DFT results

## tungsten vanadium nitride WV7N8 (P-3m1, #164)
PBEsol results
near-Fermi-level density of states (DOS, window half-width ≈ 0.4 eV): 0.411 states/eV per atom

## Ag (Fm-3m), +3.6% uniaxial strain along [110]
EAM (force field) results
average volume per atom: 17.2 Å³/atom
experimental value: unstrained Ag (Fm-3m): volume = 16.87 Å³/atom (diffraction)